Relaxed structures from a DFT study of 2H-MoTe2 (P63/mmc) with N on 1.56% of the Te sites (4.1×10²⁰ cm⁻³); bulk layered crystal, periodic array of neutral dopants, at the undoped r2SCAN+rVV10 lattice

They can include metastable forms, forms that only their symmetry keeps from distorting, and reference structures, such as a clean host or a free molecule. Many lattices were held, and may come from another functional.

A doped cell (32 Mo, 1 N and 63 Te atoms, net moment 0.9 μB), relaxed in r2SCAN+rVV10 on the undoped crystal's lattice:
96
Lattice="7.0844 -12.2706 0 -7.0844 -12.2706 0 0 0 -14.1809" pbc="T T T"
Te 0 -20.437 -12.424
Te -1.773 -17.385 -12.427
Te 1.773 -17.385 -12.427
Te -3.544 -14.317 -12.427
Te 0 -14.316 -12.428
Te 3.544 -14.317 -12.427
Te -5.301 -11.255 -12.424
Te 5.301 -11.255 -12.424
Te -1.771 -11.246 -12.427
Te 1.771 -11.246 -12.427
Te -3.542 -8.18 -12.428
Te 0 -8.18 -12.425
Te 3.542 -8.18 -12.428
Te -1.771 -5.113 -12.425
Te 1.771 -5.113 -12.425
Te 0 -2.045 -12.428
Mo 0 -22.496 -10.648
Mo -1.773 -19.429 -10.626
Mo 1.773 -19.429 -10.626
Mo -3.541 -16.36 -10.629
Mo 0 -16.362 -10.632
Mo 3.541 -16.36 -10.629
Mo -5.314 -13.295 -10.626
Mo -1.772 -13.292 -10.632
Mo 1.772 -13.292 -10.632
Mo 5.314 -13.295 -10.626
Mo -3.541 -10.224 -10.626
Mo 0 -10.227 -10.629
Mo 3.541 -10.224 -10.626
Mo -1.773 -7.159 -10.628
Mo 1.773 -7.159 -10.628
Mo 0 -4.088 -10.628
Te 0 -20.463 -8.837
Te -1.77 -17.384 -8.832
Te 1.77 -17.384 -8.832
Te -3.543 -14.314 -8.832
Te 0 -14.316 -8.838
Te 3.543 -14.314 -8.832
Te -5.323 -11.242 -8.837
Te -1.773 -11.248 -8.832
Te 1.773 -11.248 -8.832
Te 5.323 -11.242 -8.837
Te -3.544 -8.181 -8.827
Te 0 -8.181 -8.834
Te 3.544 -8.181 -8.827
Te -1.772 -5.112 -8.834
Te 1.772 -5.112 -8.834
Te 0 -2.043 -8.827
Te -3.545 -16.363 -5.361
Te 0 -16.369 -5.37
Te 3.545 -16.363 -5.361
Te -1.778 -13.289 -5.37
Te 1.778 -13.289 -5.37
Te 0 -10.222 -5.361
Te -1.782 -7.164 -5.361
Te 1.782 -7.164 -5.361
Te 0 -4.078 -5.361
Te -1.71 -19.51 -5.322
Te 1.71 -19.51 -5.322
Te -5.353 -13.199 -5.322
Te 5.353 -13.199 -5.322
Te -3.644 -10.238 -5.322
Te 3.644 -10.238 -5.322
N 0 -22.496 -4.333
Mo -1.76 -17.384 -3.567
Mo 1.76 -17.384 -3.567
Mo -3.537 -14.305 -3.567
Mo 0 -14.316 -3.573
Mo 3.537 -14.305 -3.567
Mo -1.777 -11.258 -3.567
Mo 1.777 -11.258 -3.567
Mo -3.546 -8.183 -3.555
Mo 0 -8.176 -3.567
Mo 3.546 -8.183 -3.555
Mo -1.767 -5.115 -3.567
Mo 1.767 -5.115 -3.567
Mo 0 -2.04 -3.555
Mo 0 -20.688 -3.497
Mo -5.518 -11.13 -3.497
Mo 5.518 -11.13 -3.497
Te -1.75 -19.441 -1.774
Te 1.75 -19.441 -1.774
Te -3.542 -16.361 -1.778
Te 0 -16.361 -1.771
Te 3.542 -16.361 -1.778
Te -5.313 -13.269 -1.774
Te -1.771 -13.293 -1.771
Te 1.771 -13.293 -1.771
Te 5.313 -13.269 -1.774
Te -3.563 -10.238 -1.774
Te 0 -10.226 -1.778
Te 3.563 -10.238 -1.774
Te -1.773 -7.159 -1.762
Te 1.773 -7.159 -1.762
Te 0 -4.089 -1.762
Te 0 -22.496 -1.415
